Calculated properties

r2SCAN-L predicts that In2GaB2N5 in Cm has a calculated band gap of 1.14 eV. DFT-PBEsol predicts that Fe3Ni5 in P4/mmm (under 6 GPa) has a density of states within about 0.2 eV of the Fermi energy of 0.791 states/eV per atom, a spin polarization around the Fermi energy of -38.10 % and a maximum atom-resolved spin moment of 2.465 μ_B. mBEEF gives Mg5PdIn2 in I4/mmm (-0.5% biaxial strain in the (001) plane) a volume of 19.8 Å3/atom. DFT (r2SCAN) gives Hf3CoNi2Si3 in P3m1 a volume of 16.2 Å3/atom. SevenNet-0+D3(BJ) (machine-learned potential) gives ZrTiPd2Si2 in R3m an E_f of -0.70 eV atom⁻¹. DFT (LDA) predicts that Tl2CrF6 in P-3m1 has a density of states within about 0.2 eV of the Fermi energy of 0.685 states/eV per atom, a spin polarization around the Fermi energy of 100 % and a maximum atom-resolved spin moment of 1.878 μ_B. DFT (LDA) predicts that SnSbSe2 in P2_1/m (under biaxial strain of -1.5% in the (001) plane, other dimensions fixed) has a calculated band gap of 0.00 eV. DFT-PBEsol gives NaAg3HfTe4 in P-43m (ε = +2.4% along [001], all other strain components zero) a hole effective mass (harmonic mean over directions) of 0.477 m₀, a strain energy per atom of 2.255 meV atom⁻¹ and a longitudinal stress in uniaxial tension (+) or compression (−) of 1.071 GPa. PET-MAD-S 1.6 (machine-learned potential) gives Mg3SnPb2As3Sb3 in Cm (remark: without LO-TO splitting) an ω_max(Γ) of 293 1/cm. DFT-PBEsol predicts that Co7Ga3 in C2/m has a longitudinal acoustic velocity (polycrystalline average) of 5.627 km/s, a polycrystalline shear wave velocity of 2.670 km/s and a θ_D^el of 400.7 K. DFT (r2SCAN) predicts that Ru2RhNi2Pt5 in R-3m has a volume of 14.2 Å3/atom. HSE06+BSE gives CsHgN3O6 in R3 ((0001) biaxial strain, ε = -3%) an E_b^exc of the direct-exciton ground state of 1.998 eV and a lowest bright exciton energy of 2.906 eV. hybrid DFT (HSE06) predicts that Zn2InBi2 in I4/mmm has a volume of 27.0 Å3/atom. DFT (r2SCAN) gives LuScSi2 in Amm2 a volume of 19.0 Å3/atom. DFT (LDA) predicts that cubic perovskite cesium magnesium fluoride (initial structure: I4/mcm) has an E − E(Pm-3m) of -0.02 meV atom⁻¹. PBEsol+SOC predicts that HfV2N in Cmmm (at the lattice parameters of HfTi2N) has a net spin moment of 0.15 μB per atom. DFT (LDA) predicts that W2FeB2 in P4/mbm (remark: doubtful) has a magnetocrystalline anisotropy energy (positive for an easy axis) of 0.117 meV atom⁻¹ and a K_u of 1.828 MJ/m³. PBEsol+U predicts that InNiF3 in Pm-3m has an effective mass of electrons of 0.78 m₀. hybrid DFT (HSE06) gives Na6CdS4 in P63mc (on the lattice of Na6FeS4) a calculated minimum direct band gap of 3.257 eV. When unstrained Na6CdS4 (P63mc) is measured, the band gap is 2.92 eV (diffuse reflectance). DFT (r2SCAN) predicts that Ru2Hf2C3 in C2/m has a density of states within about 0.2 eV of the Fermi energy of 0.495 states/eV per atom. PET-MAD-S 1.6 (machine-learned potential) predicts that Ag2HgSiS2Se2 in C2 (remark: without LO-TO splitting) has an ω_max(Γ) of 489 1/cm. rigid-ion Morse (force field) gives fluorite-type stannic oxide a volume of 10.9 Å3/atom. Experimentally, SnO2 (P42/mnm) has a volume of 11.92 Å³/atom (diffraction). SOGGA11-X gives LaHgSbS in R-3m ((0001) biaxial strain, ε = -3.6%) a calculated minimum direct band gap of 1.913 eV. r2SCAN+D3(BJ)-ATM gives vacancy-ordered double perovskite cesium hexaiodotellurate (remark: without LO-TO splitting) an ω_max(Γ) of 158 1/cm.